Simulation summary

Formula & Space group & System & Method & Remark & Mean atomic volume [Å³ per atom] & measured \\
\hline
CdMnSe$_2$ & #6 & (100) plane strained biaxially by +3% & PET-OMat-S (machine-learned potential) & - & 28.7 & - \\
monoclinic Pb4SSeTe2 & C2/m & - & DFT (PBE) & - & 31.8 & - \\
Ir$_2$Au$_2$Ga$_3$Al$_3$ & #6 & - & PET-MAD-S 1.6 (machine-learned potential) & - & 16.5 & - \\
ZrNb2CrN4 & Cm & - & DFT (PBE) & - & 10.8 & - \\
Au4InSn & R3 & - & DFT (PBEsol) & - & 19.5 & - \\
ordered AlP$_{0.4}$As$_{0.6}$ & #160 & - & DFT (PBEsol) & - & 21.9 & - \\
titanium monosilicide & #65 & - & DFT (PBE) & - & 14.6 & - \\
CoRh & #123 & at 12 GPa & DFT (PBE) & - & 12.0 & - \\
ordered ZnS$_{0.5}$Se$_{0.5}$ & #115 & - & DFT (PBEsol) & - & 20.8 & - \\
ordered W$_{0.5}$Mo$_{0.5}$Se$_2$ & #164 & - & GFN1-xTB (tight binding) & - & 19.3 & - \\
TaNbC2 & R-3m & - & DFT (PBEsol) & - & 11.0 & - \\
rutile tin(IV) oxide & #136 & - & r2SCAN meta-GGA & - & 12.1 & volume = 11.92 Å³/atom (diffraction) \\
SrMgSe$_2$ & #166 & - & PET-OMat-S+D3(BJ) (machine-learned potential) & - & 24.7 & - \\
Cs$_2$Ag$_4$Cl$_4$IBr & #6 & uniaxial strain ∥ [001]: -2.4% & CHGNet 0.3.0 (machine-learned potential) & - & 33.5 & - \\
ordered W$_{0.5}$Mo$_{0.5}$O$_3$ & #35 & optimized from Cmm2 structure 1 & DFT (PBEsol) & - & 13.9 & - \\
CoRu$_3$Si$_4$ & #6 & at 2 GPa & PET-OMat-S (machine-learned potential) & - & 13.1 & - \\
TaReS3Se & P3m1 & - & PBE+D3(BJ) & - & 18.6 & - \\
Ga5AlP6 & C222 & -1.2% biaxial strain in the (001) plane & DFT (PBEsol) & - & 19.9 & - \\
HfNbN2 & P-6m2 & - & DFT (PBEsol) & - & 10.9 & - \\
γ-caesium lead chloride & - & - & DFT (PBE) & - & 35.5 & CsPbCl3 (Pm-3m): volume = 35.22 Å³/atom (diffraction) \\
LaLuAl$_2$O$_6$ & #121 & (001) plane strained biaxially by +1% & DFT (PBE) & - & 10.8 & - \\
PtAuCuAl & #47 & at 9 GPa & EAM (force field) & doubtful: it relaxed to a cell whose proportions differ from the given one's by over 8% & 14.0 & - \\
Sr$_2$TiN$_2$F$_2$ & #139 & at 10 GPa & DFT (PBE) & - & 14.0 & - \\
HfZrN2 & P-6m2 & -1% uniaxial strain along [0001] & PET-MAD-S 1.6 (machine-learned potential) & - & 11.7 & - \\